Computed values

Formula, Space group, Case, Theory, Remark, Result, lab value
CaFeAs2O6, #146, -, HSE06+BSE, -, ground-state direct-exciton binding energy 0.786 eV; E_X (lowest bright state) 1.166 eV, -
La3Rh4Ge4 (lanthanum rhodium germanide), #71, +3% equibiaxial strain in (001), r2SCAN, -, density of states within about 0.4 eV of the Fermi energy 0.616 states/eV per atom; strain energy 18.64 meV/atom; avg. in-plane stress (+ = tension) 4.564 GPa, -
Fe3CoPdIr intermetallic, #156, -, MS-PBEl, -, density of states within about 0.2 eV of the Fermi energy 0.929 states/eV per atom; spin polarization P close to the Fermi level -14.03 %; maximum local spin moment 2.897 μB, -
AuS2TaO7, Cmcm, -, rev-vdW-DF2, -, volume 13.9 Å³/atom, -
C8H9NSe, P-1, at 1 GPa, HSE06+D3(BJ), -, theoretical lowest direct band-gap energy E_dir 2.910 eV, -
Ca2BiNbO6 (calcium bismuth niobium oxide), #12, -, DD-RSH-CAM, -, theoretical lowest direct band-gap energy E_dir 3.709 eV, -
SrPtBr6 (strontium platinum bromide), #166, -, TASK, -, theoretical lowest direct band-gap energy E_dir 1.525 eV, -
rock-salt BaS, #225, "ε_biax = +2.4% in the (111) plane, all other strains zero", r2SCAN0, -, theoretical lowest direct band-gap energy E_dir 4.180 eV, "unstrained BaS (NaCl type, Fm-3m): smallest direct gap 3.94 eV (single crystal, 2 K, direct gap at X point)"
LaTa2Sn2 intermetallic, #139, -, r2SCAN, -, volume 24.1 Å³/atom, -
CsNa2P (cesium sodium phosphide), #160, -, HSE06, -, volume 34.9 Å³/atom, -
Pt2AgAuGa4 intermetallic, #6, "ε_biax = +2% in the (010) plane, all other strains zero", HISS+SOC, -, theoretical band gap 0.00 eV, -
ZrVS3Se, #6, +1.5% axial strain in the [010] direction, LDA, -, density of states within about 0.2 eV of the Fermi energy 0.608 states/eV per atom; spin polarization P close to the Fermi level 87.84 %; maximum local spin moment 1.001 μB, -
HfTaMn2 intermetallic, #123, -, PBEsol, -, density of states within about 0.4 eV of the Fermi energy 0.864 states/eV per atom; spin polarization P close to the Fermi level -16.42 %; maximum local spin moment 0.262 μB, -
RhCoAl2 intermetallic, #123, "33% unlike-species pairs, P4/mmm ordering", PET-OMat-S (machine-learned potential), -, volume 12.6 Å³/atom, -
Sr2Ag2SeTeF2, #8, -, r2SCAN, -, theoretical band gap 1.62 eV, -
WC, Fm-3m, -, WC, without LO-TO splitting, top zone-centre optical mode 413 cm-1, -
RbCoBiCl6, P312, spins ferromagnetic, LDA, -, magnetic moment per atom 0.33 μB per atom, -
MnPdP (manganese palladium phosphide), #189, -, HSE06, not the ground state, volume 14.9 Å³/atom, -
Nb5B6 (niobium boride), #65, "under uniaxial strain of +1.5% in the [010] direction, other dimensions fixed", r2SCAN, -, theoretical band gap 0.00 eV, -
3R-MoSe2, #160, "under uniaxial strain of +2% in the [0001] direction, other dimensions fixed", LAK, -, electron effective mass m* 0.60 mₑ, "MoSe2 (1H monolayer, P63/mmc): electron mass 0.8 m_e (monolayer, temperature dependence of Shubnikov-de Haas oscillation amplitude)"
FeCo3Si2, C2/m, C2/m order with 47% unlike pairs, r2SCAN, doubtful, volume 10.8 Å³/atom, -
WFeIr2 intermetallic, #123, fixed NbFeIr2 cell, PBEsol, -, mean nearest-neighbour distance 2.688 angstrom; average W-site bond length (12 nearest neighbors) 2.694 angstrom, -
Hf2Fe2In intermetallic, #127, -, PBEsol, -, "density of states within about 0.2 eV of the Fermi energy 0.878 states/eV per atom; spin polarization P close to the Fermi level -19.57 %; maximum local spin moment 1.501 μB; E_MCA (positive: easy axis, negative: easy plane) 0.170 meV/atom; uniaxial magnetocrystalline anisotropy constant K_u (positive for easy axis) 1.641 MJ/m³; μ_orb of the most magnetic element 0.068 μB", -
Mg2NaAlSe4 (magnesium sodium aluminum selenide), #121, -, EV93, doubtful, directionally averaged hole effective mass (harmonic mean) 0.689 mₑ, -